Crystal; Space group; System; Theory; Remark; Volume per atom [Å^3/atom]; measured
trigonal barium disilicide; P-3m1; -2% strain applied along the [1-100] axis; WC; -; 24.7; unstrained BaSi2 (P-3m1): volume = 25.20 Å³/atom (diffraction)
zinc sulphide; P3m1; under 6 GPa pressure; Stillinger-Weber (force field); -; 18.8; ZnS (8-layer polytype, P63mc) at ambient pressure: volume = 19.71 Å³/atom (diffraction)
SiH4; C2/c; at 4 GPa; PBEsol+D3; doubtful: it relaxed to a cell whose proportions differ from the given one's by over 8%; 8.2; -
CaFeCoSiGe; P4mm; -; r²SCAN; -; 15.8; -
WRu8; I4/mmm; -; GGA-PBEsol; -; 13.6; -
SnS; P63/mmc; -; SevenNet-0 (machine-learned potential); -; 25.1; SnS (Pnma): volume = 24.19 Å³/atom (diffraction)
NiVO4; Imma; (001) plane strained biaxially by -1.2%; GGA-PBEsol; doubtful; 9.2; -
ZrNbAg6; Amm2; -; PET-MAD-S 1.6 (machine-learned potential); -; 18.2; -
TiPdHg2; P4/mmm; -; AM05; not the ground state; 17.7; -
CCl3F3Si; C2/m; +2.4% strain applied along the [100] axis; rVV10; -; 20.4; unstrained CCl3F3Si (C2/m): volume = 21.24 Å³/atom (diffraction)
Zr2CoRuSi2; C2/m; -; r²SCAN; -; 15.4; -
Ga4AlAsP4; Imm2; -; r²SCAN; -; 20.8; -
Cu6BiSbSe8; Amm2; -; r²SCAN; -; 23.2; -
Y3PdNiCuSi3; P-6; -; r²SCAN+rVV10; -; 17.5; -
Fe3Co3Pt2; Fmmm; -1.5% biaxial strain in the (010) plane; r²SCAN; doubtful: it relaxed to a cell whose proportions differ from the given one's by over 8%; 12.6; -
HfZrI4Cl2; C2; -; optB88-vdW; -; 33.2; -
Ca3SnF2; Cmcm; under 1.5 GPa pressure; SevenNet-l3i5 (machine-learned potential); -; 22.1; -
ordered W0.5Mo0.5Ni; P4/mmm; -; rMS-RPBEl; -; 13.0; -
AuFeFBr3; P1; -; HSE06+D3; -; 31.4; -
Ag12In3Au; Im-3m; -; GGA-PBEsol; -; 17.4; -
EuCd2P2; P-3m1; -; SevenNet-0 (machine-learned potential); -; 23.6; -
CoCu4Ti7; Cmm2; -; GGA-PBEsol; -; 14.4; -
CuV3O8; C2/m; (010) plane strained biaxially by +0.5%; GGA-PBEsol; -; 12.6; -
NbW8; I4/mmm; (001) plane strained biaxially by -1.5%; GGA-PBEsol; -; 15.6; -
Mn4Fe3Ni; I4/mmm; -; r²SCAN; -; 11.9; -
AsP3; R3m; (0001) plane strained biaxially by -1.5%; r²SCAN+D3(BJ); -; 21.8; -
InTaF6; R-3; -; GGA-PBEsol; doubtful; 22.3; -
C4HN5; P2_1/c; (010) plane strained biaxially by +2.4%; r²SCAN+D3(BJ); -; 12.5; unstrained C4HN5 (P21/c): volume = 12.72 Å³/atom (200 K, diffraction)
CdZn4Se4Te; R3m; -; r²SCAN; -; 25.0; -
barium iron tantalate; P4/mmm; (001) plane strained biaxially by -0.8%; GAM; not the ground state; 14.0; -
Y3Rh2Pt; P4/mmm; -; HSE; -; 20.3; -
Mn3Ga2Si; Cmmm; -; r²SCAN; -; 12.9; -